First-principles data

HSE06@PBE predicts that a sheet of Zr3HfSe8 (Pmm2) (2 layers) (remark: doubtful) has an electron affinity χ of 4.62 eV.

PBEsol gives TiVWNbO8 (Pmmm) a crystal density of 6.505 g/cc, an average distance from each atom to its closest neighbor of 1.961 angstrom, a cell parameter a of 2.890 angstrom, a unit cell dimension b of 6.587 angstrom, a c-axis length of 6.752 angstrom and a mean W–neighbor distance (6 nearest neighbors) of 1.983 angstrom.

r2SCAN predicts that a neutral O interstitial defect in Ge3Si8Sn (P1, triclinic) (cell size N_atoms = 24) has a largest displacement magnitude among host-lattice atoms of 0.377 angstrom.

PBEsol predicts that the (110) surface of NiFe (P4/mmm) (3.4 Å film) has a calculated bandgap energy of 0.00 eV.

RPBE+D3 predicts that CdMg3O4 (Amm2, orthorhombic) has an average electron effective mass of 0.33 m0.

PBE predicts that a (11-20)-oriented PtTe surface (R-3m, rhombohedral) (5.9-Å-thick slab) has a surface energy γ of 0.88 J m⁻².

HSE06@PBE predicts that a (010)-oriented Al3As2P surface (Imm2, orthorhombic) (12.0-Å-thick slab) has an ionization potential (IP) of 5.83 eV.

vdW-DF-C09 predicts that a 2D sheet of GaInSe2 (remark: doubtful) has an electron affinity χ of 4.39 eV.

PBE predicts that Mo5W2 (C2/m, monoclinic) has a DOS within ~0.4 eV of EF of 0.591 states/eV per atom.

r2SCAN gives a Mn atom occupying a Zn lattice site in CdSSeZn (Pmm2, orthorhombic) (+0.75% (100) epitaxial strain ({100} in tetragonal indexing), dopant fraction 1/8) a calculated maximum gap around the Fermi energy of 1.344 eV and a calculated energy of the lowest unoccupied state relative to the highest occupied state of 1.344 eV. In experiments on Cd0.5Zn0.5S0.5Se0.5 (wurtzite, P63mc), the band gap is 2.43 eV (film, 300 K, optical transmission).

PET-OMAD-S (machine-learned potential) gives AlN4Sc2Y (Cm, monoclinic) an E_f of -1.73 eV atom⁻¹.

LAK gives a 2D sheet of GeSb2SeTe3 (R3m, rhombohedral) (1-layer) (remark: doubtful) an ionization potential (IP) of 5.03 eV.

EAM (force field) gives a (100)-oriented MoW surface (Cmmm, orthorhombic) (4.7-Å-thick slab) a surface energy γ of 2.76 J m⁻².

LDA predicts that La2NiSi3 (P-6m2, hexagonal) has an atomic volume of 19.9 Å^3/atom.

PBEsol predicts that Al3In (Pmmm, orthorhombic) has a DOS within ~0.2 eV of EF of 0.419 states/eV per atom.

PBE+D3(BJ) gives a sheet of HfSSe (C2/m) (2 layers) an average electron effective mass of 0.32 m0.